First-principles data

Zr5HfN6 (space group No. 10), +2.4% biaxial strain in the (001) plane, other dimensions held
functional: GGA-PBEsol
density of electronic states g(E) within roughly 0.4 eV on either side of the Fermi level: 0.334 states/eV per atom
strain energy: 25.30 meV per atom
mean biaxial stress (tension positive): 13.52 GPa

CSiO4 (space group No. 82)
functional: MACE-MPA-0 (machine-learned potential)
atomic volume: 10.8 Å^3/atom

FeTaS4 (space group P-6m2), +1.5% biaxial strain in the (0001) plane
functional: PBE+D3(BJ)
lattice strain Δd/d0 of the (0001) planes: -0.681 %

rock-salt GeS (space group Fm-3m)
functional: MS2
formation energy from the elements: -0.18 eV per atom
expt.: GeS (Pnma): formation enthalpy -69 kJ/mol (298 K)

Al2NiRh (space group No. 123), -3.6% biaxial strain in the (001) plane
functional: GGA-PBEsol
atomic volume: 12.3 Å^3/atom

Fe2Mn (space group No. 164), +1.5% biaxial strain in the (0001) plane, other dimensions held
functional: GGA-PBE
density of electronic states g(E) within roughly 0.2 eV on either side of the Fermi level: 1.233 states/eV per atom
Fermi-surface average of vF: 2.725 10⁵ m/s
spin polarization P close to the Fermi level: 53.11 %
largest single-site spin moment (m_max): 2.139 μ_B
mean biaxial stress (tension positive): 7.297 GPa

In2Ga2Bi3F3 (space group R3)
functional: r2SCAN meta-GGA
remark: doubtful: it includes the strain energy of another functional's geometry
formation energy from the elements: -0.90 eV per atom

In2CuO4 (space group No. 227)
functional: r2SCAN meta-GGA
remark: doubtful: a missing or small moment may come from starting with too little spin, or none
density of electronic states g(E) within roughly 0.4 eV on either side of the Fermi level: 0.627 states/eV per atom

GaAlN2 (space group R-3m), at 12 GPa
functional: GGA-PBEsol
frequency of the lowest Γ-point optical mode (negative values denote imaginary frequencies): 219.2 cm⁻¹
ε∞ (isotropic average): 6.055
long-wavelength index of refraction (isotropic average): 2.461
ne − no: 0.012
expt.: Al0.5Ga0.5N (alloy, P63mc): electronic permittivity 4.4 (film, in the basal plane, infrared ellipsometry)

CeGd3O4 (space group No. 38)
functional: HSEsol
largest single-site spin moment (m_max): 7.053 μ_B

PdAsSe (space group No. 71), at 20 GPa
functional: PBE+D3(BJ)
d_max from Pd to its first coordination shell: 2.731 Å
volume change: -12.74 %

AgY (space group No. 221)
functional: r2SCAN meta-GGA
unit-cell edge length a: 3.628 Å
calculated density: 6.845 g cm⁻³
average distance from each atom to its closest neighbor: 3.142 Å
expt.: a = 3.62 Å (CsCl type, 298 K)